DFT results

r²SCAN+D3(BJ) run on CH3Cl3Sn in Pnma finished: atomic volume = 19.5 A^3/atom; vs lab value: volume 20.38 Å³/atom (293 K, diffraction)
DFT (r2SCAN) run on intermetallic PdNiAu6 in I4/mmm, -2% biaxial strain in the (001) plane finished: atomic volume = 16.3 A^3/atom
DFT-PBEsol run on AgCuInGaSe4 in I-4, +2% biaxial strain in the (100) plane finished: atomic volume = 24.6 A^3/atom
r²SCAN+D3(BJ) run on ordered Mo0.5W0.5S1.75Te0.25 in P3m1, +0.8% uniaxial strain along [11-20] finished: atomic volume = 18.8 A^3/atom
r²SCAN+D3(BJ) run on TiPtO4 in Imm2 finished: atomic volume = 10.7 A^3/atom
DFT-PBEsol run on In4Ga2N3As3 in P3m1, +1.5% biaxial strain in the (0001) plane finished: atomic volume = 20.1 A^3/atom
DFT (r2SCAN) run on strontium lanthanum iron oxide (Sr2LaFe3O9) in P-3m1, +0.5% biaxial strain in the (0001) plane finished: atomic volume = 11.5 A^3/atom
hybrid DFT (HSE06) run on SnSi7C3Ge5 in R3m finished: atomic volume = 17.7 A^3/atom
rev-vdW-DF2 run on HfSi4C3Ge2 in Imm2 finished: atomic volume = 14.7 A^3/atom
hybrid DFT (HSE06) run on magnesium lanthanum tantalum oxide (Mg2LaTaO6) in R-3, +1% uniaxial strain along [11-20] finished: atomic volume = 12.9 A^3/atom
MACE-MPA-0 (machine-learned potential) run on calcium manganese bismuth oxide (Ca2MnBiO6) in C2/m, -1.6% uniaxial strain along [010] finished: atomic volume = 13.0 A^3/atom
PET-OMAD-S+D3(BJ) (machine-learned potential) run on calcium lead chloride (Ca2PbCl6) in P-31m, -1.5% biaxial strain in the (0001) plane finished: atomic volume = 26.5 A^3/atom
DFT-PBEsol run on cadmium metastannate (CdSnO3) in R3c, R3 order with 100% unlike pairs finished: atomic volume = 12.4 A^3/atom
DFT-PBEsol run on Ti4Ge2SnPb in P2/m finished: atomic volume = 19.0 A^3/atom
DFT-PBEsol run on GaAl4AsSb4 in Imm2 finished: atomic volume = 27.9 A^3/atom
SevenNet-l3i5 (machine-learned potential) run on Pb2Mg2SSe3 in P4mm, at 1.5 GPa finished: atomic volume = 24.5 A^3/atom
CHGNet 0.3.0 (machine-learned potential) run on Cu3AsS2Se2 in Fmm2 finished: atomic volume = 20.2 A^3/atom
hybrid DFT (HSE06) run on TlInAl2Po4 in P4/mcc finished: atomic volume = 33.3 A^3/atom
DFT-PBEsol run on barium gallium lead oxide (BaGa2PbO6) in R-3 finished: atomic volume = 15.5 A^3/atom
SevenNet-0 (machine-learned potential) run on SnSi3 in P-4m2 finished: atomic volume = 23.4 A^3/atom
SevenNet-0 (machine-learned potential) run on vanadium molybdenum germanide (V2MoGe) in Ama2 finished: atomic volume = 14.1 A^3/atom
r²SCAN+D3(BJ) run on C14H10N4O4 in P-1, at 2 GPa finished: atomic volume = 9.0 A^3/atom; vs lab value: C14H10N4O4 (P-1) at ambient pressure: volume 10.53 Å³/atom (298 K, diffraction)
MACE-MPA-0 (machine-learned potential) run on yttrium trifluoride (YF3) in P6_3/mmc finished: atomic volume = 12.1 A^3/atom; vs lab value: YF3 (Pnma): volume 11.96 Å³/atom (diffraction)
DFT-PBEsol run on intermetallic CaPt4Ag in F-43m finished: atomic volume = 17.5 A^3/atom